DFT results

compound; symmetry; case; method; remark; result; experiment
rock-salt InP; -; (110) biaxial strain, ε = +0.5%; GFN1-xTB (tight binding); -; "energy relative to the unstrained cell 0.647 meV/atom; mean in-plane stress, positive in tension 0.910 GPa"; -
HgTe; P3221; +2% biaxial strain in the (11-20) plane; DD-r²SCANH; -; calculated band gap 1.63 eV; unstrained HgTe (zincblende, F-43m): band gap 0.0 eV (298 K, zero-gap, direct)
SnBiSe3; R-3; -; BEEF-vdW; -; "elastic constant C33 9.64 GPa; elastic constant C44 2.77 GPa; Poisson's ratio (Hill average) 0.264"; -
B3As2Sb; Imm2, no. 44; (010) biaxial strain, ε = +1.2%; r2SCAN meta-GGA; -; volume 15.4 Å³/atom; -
In2GaNSb2; P3m1; -; MACE-MPA-0 (machine-learned potential); without LO-TO splitting; highest zone-center phonon frequency 519 cm-1; -
HfZr3Cl8; R3m, no. 160; -; BEEF-vdW; -; mean electron effective mass 0.82 m_e; -
In4P3Sb; Pmm2, no. 25; -; HISS+SOC; -; volume 27.2 Å³/atom; -
Cu3AuI4; P-43m, no. 215; -; rSCAN; -; volume 28.8 Å³/atom; -
1T-SnSe2; -; -; r²SCAN+D3(BJ); -; "lattice constant a 3.825 Å; lattice constant c 6.228 Å; density 5.822 g/cm³; mean distance to the nearest neighbour 2.712 Å; shortest distance from Sn to its first shell of neighbours 2.712 Å; longest distance from Sn to its first shell of neighbours 2.712 Å"; a = 3.811 Å (CdI2 type (C6)), density 6.01 g/cm³ (trigonal)
CoPdNi2N; P4/mmm, no. 123; -; AM05; not the ground state; "density of states within about 0.4 eV of the Fermi level 1.396 states/eV per atom; largest spin moment on one atom 1.407 μB"; -
YMn2Ga2; I4/mmm, no. 139; -; HSE06 hybrid DFT; not the ground state; net magnetic moment 1.63 μB/atom; -
LaH2I; R-3m, no. 166; -; HSE06+D3(BJ); without LO-TO splitting; highest zone-center phonon frequency 1098 cm-1; -
AgCuAl2Te4; I-42m; -; DFT-LDA; -; mean electron effective mass 0.10 m_e; -
Nb4Ti3Mo2; P-3m1, no. 164; constrained to the Nb4W3Mo2 lattice; r2SCAN meta-GGA; doubtful; "resistivity from phonons at 300 K (in the basal plane) 60.16 μΩ cm; resistivity from phonons at 300 K (along c) 59.41 μΩ cm; electron-phonon coupling constant λ 1.135; electrons' mean free path at 300 K 1.482 nm"; -
Sn3HfO8; C2/m, no. 12; -; r²SCAN+rVV10; -; volume 12.1 Å³/atom; -
Au5Al; P4/mmm; -; HSE06 hybrid DFT; doubtful: it relaxed to a cell whose proportions differ from the given one's by over 8%; volume 17.0 Å³/atom; -
InGa5AlAs7; R3m, no. 160; -; HSE06 hybrid DFT; -; volume 23.7 Å³/atom; -
MnCo4Al2In; Pmmm, no. 47; -; SevenNet-l3i5 (machine-learned potential); -; volume 12.8 Å³/atom; -
YNi2Ga; R-3m, no. 166; -; DFT (PBEsol); -; formation energy -0.55 eV/atom; -
TiSn; P6_3/mmc, no. 194; -; MS2; doubtful: it includes the strain energy of another functional's geometry; formation energy -0.18 eV/atom; -
TaN; P-62m; -; SOGGA; -; volume 11.2 Å³/atom; volume 11.34 Å³/atom (diffraction)
dehydroxylated pyrophyllite (Al2Si4O11); P-1; -; r²SCAN+D3(BJ); -; lowest optical phonon at the zone centre (negative if imaginary) 80.75 cm⁻¹; -
HfAlSe; P4/nmm; -; MACE-MPA-0 (machine-learned potential); -; "shear modulus (Hill average) 46.81 GPa; Young's modulus (Hill average) 120.0 GPa; elastic constant C11 123.9 GPa; elastic constant C12 94.49 GPa; elastic constant C13 56.72 GPa; elastic constant C33 159.5 GPa"; -
Cs2K3NaH4F2; C2, no. 5; -; r2SCAN meta-GGA; -; "shortest distance from Na to its first shell of neighbours 2.279 Å; longest distance from Na to its first shell of neighbours 2.456 Å"; -
In7As2Sb5; R3m, no. 160; -; PET-MAD-S 1.6 (machine-learned potential); -; "shear modulus (Hill average) 22.17 GPa; Young's modulus (Hill average) 57.37 GPa; elastic constant C11 80.98 GPa; elastic constant C12 31.05 GPa; elastic constant C13 26.91 GPa; elastic constant C33 86.29 GPa"; -
Ag3CuCl4; I-42m, no. 121; -; r²SCAN+rVV10; -; formation energy -0.58 eV/atom; -
β-WC; -; constrained to the TiC lattice; optB88-vdW; doubtful; mean Fermi velocity 7.351 10⁵ m/s; -
SnAgGe; F-43m; -; DFT (PBEsol); -; volume 22.3 Å³/atom; -
Mg3ZnSe4; Cm, no. 8; -; HSE06 hybrid DFT; -; calculated band gap 3.11 eV; -
MoAs; Cmcm, no. 63; -; revTPSS; -; "density of states within about 0.2 eV of the Fermi level 0.899 states/eV per atom; mean Fermi velocity 4.090 10⁵ m/s"; -
K4H3F; I4/mmm, no. 139; P = 3 GPa; r2SCAN meta-GGA; -; static dielectric constant 5.5; -
BaCrF6; R-3m, no. 166; (0001) biaxial strain, ε = -0.5%; MACE-MPA-0 (machine-learned potential); -; lowest optical phonon at the zone centre (negative if imaginary) 41.18 cm⁻¹; -